Calculations on Sn6GeAs7 [R-3] with r²SCAN yield a V/N of 23.1 Å3/atom.

With r2SCAN+rVV10, we obtain for Ga₃AsS₃ [Pmn2₁] a V/N of 22.1 Å3/atom.

Calculations on DyNiCuSi₂ [P4/nmm] with r²SCAN yield a V/N of 15.1 Å3/atom.

With r2SCAN+U, we obtain for NbV3O4(PO4)4 [Pm] a V/N of 12.2 Å3/atom.

Calculations on KBa3VAs4 [P-43n] with r²SCAN yield a V/N of 33.4 Å3/atom.

Calculations on NaBaCdGaS₄ [I4̄] with r²SCAN yield a V/N of 24.7 Å3/atom.

With HSE06, we obtain for Na6Ni3Si34 [R-3m] (no spin) a V/N of 18.5 Å3/atom.

Calculations on rocksaline MgWN₂ with r²SCAN yield a V/N of 9.7 Å3/atom.

Calculations on Cu₂Ta₄O₁₁ [P2₁2₁2₁] with r2SCAN+U yield a V/N of 12.3 Å3/atom.

With r²SCAN, we obtain for B2 CoGa [Pm-3m] a V/N of 11.7 Å3/atom. As measured, CoGa (Pm-3m) has a volume of 11.92 Å³/atom (diffraction).

Calculations on Ga2PSe [R3m] with r2SCAN+rVV10 yield a V/N of 22.3 Å3/atom.

Calculations on Fe9Ga2Ge3Te8 [P3m1] with r²SCAN yield a V/N of 22.2 Å3/atom.

Calculations on BaNbO3 [P63/mmc] with r2SCAN+rVV10 yield a V/N of 14.0 Å3/atom. Experiment gives BaNbO3 (Pm-3m) a volume of 13.18 Å³/atom (diffraction).

With r2SCAN+D4, we obtain for LiZrTe₂ [P3̄m1] a V/N of 24.8 Å3/atom.

With r2SCAN+rVV10, we obtain for SrO2 [C2/c] a V/N of 14.3 Å3/atom. When SrO2 (I4/mmm) is measured, the volume is 13.76 Å³/atom (diffraction).

With r²SCAN, we obtain for KNa₃Ba₄Mg₄Ga₄Se₁₆ [C2] a V/N of 27.9 Å3/atom.

With GGA-PBEsol, we obtain for NaCaNi2H6 [Fm-3m] a V/N of 8.0 Å3/atom.

With r²SCAN, we obtain for cubic Laves phase LuCo2 [Fd-3m] (no spin) a V/N of 13.9 Å3/atom. Experiment gives LuCo2 (Fd-3m) a volume of 15.06 Å³/atom (diffraction).

With r2SCAN+rVV10, we obtain for BiIrTe [P2₁3] a V/N of 23.3 Å3/atom.

With GGA-PBEsol, we obtain for Ga₃Al [Pm3̄m] a V/N of 17.2 Å3/atom.

With HSE06, we obtain for PtGaIrTeS₂ [P2₁] a V/N of 17.7 Å3/atom.

With r2SCAN+rVV10, we obtain for InAlTe₂ [I4/mcm] a V/N of 30.3 Å3/atom.

With r²SCAN, we obtain for MnSiB [I4mm] a V/N of 9.0 Å3/atom.

Calculations on Mg6ZnBe5Si6O24 [P1] with r²SCAN yield a V/N of 10.7 Å3/atom.

Calculations on WMo3Re4 [Pmm2] with r²SCAN yield a V/N of 15.3 Å3/atom.

With r²SCAN, we obtain for AcCoC₂ [P4₁] a V/N of 14.5 Å3/atom.

With r2SCAN+rVV10, we obtain for orthorhombic calcium bromide a V/N of 32.1 Å3/atom. When it is measured, the volume is 32.74 Å³/atom (diffraction).

Calculations on CdV₄O₉ [P4/n] with r2SCAN+U yield a V/N of 12.1 Å3/atom.

With r²SCAN, we obtain for Cr₂B₅ [P3̄m1] a V/N of 7.5 Å3/atom.

With r²SCAN, we obtain for Ba₅B₄O₁₀F₂ [C2/c] a V/N of 15.1 Å3/atom. In experiments on it, the volume is 15.02 Å³/atom (diffraction).

Calculations on GaAl₃O₆ [R3] with HSE06 yield a V/N of 8.7 Å3/atom.

Calculations on CuCdBeGaTe₄ [I4̄] with r2SCAN+rVV10 yield a V/N of 27.3 Å3/atom.